DFT results

Calculations on SnGe3 (space group Imm2) with r2SCAN+rVV10 yield a mean atomic volume of 25.4 A^3/atom.
Calculations on tetragonal NiCo6Al (space group P4/mmm) with LDA yield a mean atomic volume of 10.3 A^3/atom.
With MACE-MPA-0 (machine-learned potential), we obtain for tetragonal AgIn6Sn (space group P4/mmm) a mean atomic volume of 25.8 A^3/atom.
Calculations on orthorhombic Hf2TiVO8 (space group Pmm2) (at 1.5 GPa) with GGA-PBEsol yield a mean atomic volume of 12.2 A^3/atom.
With MACE-MPA-0 (machine-learned potential), we obtain for rhombohedral SrTiF6 (space group R-3m) a mean atomic volume of 13.8 A^3/atom.
Calculations on hexagonal Ta4Ti3 (space group P6/mmm) with r²SCAN yield a mean atomic volume of 17.7 A^3/atom.
Calculations on Cs2HAuCl6 (space group I4/mmm) with GGA-PBEsol yield a mean atomic volume of 27.8 A^3/atom.
With LDA, we obtain for tetragonal FePt3 (space group I4/mmm) a mean atomic volume of 14.0 A^3/atom. Experiment gives FePt3 (Pm-3m) a volume of 14.42 Å³/atom (diffraction).
Calculations on gamma-TiAl (+2.25% uniaxial strain along [110]) with r2SCAN+rVV10 yield a mean atomic volume of 16.1 A^3/atom.
Calculations on Ti3TaTl2C2 (space group P3m1) (at 3 GPa) with MACE-MPA-0 (machine-learned potential) yield a mean atomic volume of 15.5 A^3/atom.
Calculations on monoclinic LaO2 (space group C2/m) with MS1 yield a mean atomic volume of 15.5 A^3/atom.
With r²SCAN, we obtain for cubic Cr3Ge (space group Fm-3m) (+0.5% biaxial strain in the (111) plane) a mean atomic volume of 13.3 A^3/atom.
Calculations on Ag7Ni3 (space group C2/m) with GGA-PBEsol yield a mean atomic volume of 14.8 A^3/atom.
Calculations on orthorhombic MgCoCuZn (space group Pmmm) with optPBE-vdW yield a mean atomic volume of 13.4 A^3/atom.
With MACE-MPA-0 (machine-learned potential), we obtain for tetragonal TaNb2Mn3 (space group I4/mmm) a mean atomic volume of 14.4 A^3/atom.
Calculations on orthorhombic KCNSe (space group Pbcm) with SevenNet-0 (machine-learned potential) yield a mean atomic volume of 23.8 A^3/atom.
With PET-OMat-S (machine-learned potential), we obtain for orthorhombic V11Ir (space group Immm) a mean atomic volume of 13.4 A^3/atom.
Calculations on trigonal Ca2Ni3CuSnSi (space group P3m1) with LDA yield a mean atomic volume of 17.6 A^3/atom.
Calculations on cubic CrPt6Cu (space group Fm-3m) (at 6 GPa) with PET-OMat-S (machine-learned potential) yield a mean atomic volume of 14.3 A^3/atom.
Calculations on orthorhombic Sc6CoNi (space group Pmmm) with PET-OMat-S (machine-learned potential) yield a mean atomic volume of 20.3 A^3/atom.
With GGA-PBEsol, we obtain for monoclinic Ag3POTe3 (space group Cm) a mean atomic volume of 26.0 A^3/atom.
With vdW-DF2, we obtain for VNb2Si2C5 (space group P3m1) a mean atomic volume of 12.8 A^3/atom.
Calculations on CdTi2C (space group R-3m) with GGA-PBEsol yield a mean atomic volume of 14.5 A^3/atom.
Calculations on AlAg3 (space group Pm-3m) with r2SCAN+rVV10 yield a mean atomic volume of 16.4 A^3/atom.
Calculations on hexagonal TaP (space group P-62m) with AM05 yield a mean atomic volume of 17.4 A^3/atom.
Calculations on hexagonal Kr (space group P63/mmc) with LDA yield a mean atomic volume of 37.8 A^3/atom.
Calculations on tetragonal Au (space group I4/mmm) with CHGNet 0.3.0 (machine-learned potential) yield a mean atomic volume of 18.2 A^3/atom. Experimentally, Au (Fm-3m) has a volume of 16.96 Å³/atom (diffraction).
With rVV10, we obtain for rhombohedral COSe (space group R3m) a mean atomic volume of 22.3 A^3/atom.
With r²SCAN, we obtain for IrAu5 (space group C2/m) a mean atomic volume of 16.9 A^3/atom.
Calculations on orthorhombic FePt3Ni2 (space group Cmmm) with GGA-PBEsol yield a mean atomic volume of 13.1 A^3/atom.
Calculations on fct CoPt (-0.75% biaxial strain in the (001) plane) with OFR2 yield a mean atomic volume of 12.9 A^3/atom. Experiment gives unstrained CoPt (P4/mmm) a volume of 13.34 Å³/atom (diffraction).
With r²SCAN, we obtain for rhombohedral In7PAs4Sb2 (space group R3m) (+1.5% biaxial strain in the (10-10) plane) a mean atomic volume of 30.5 A^3/atom.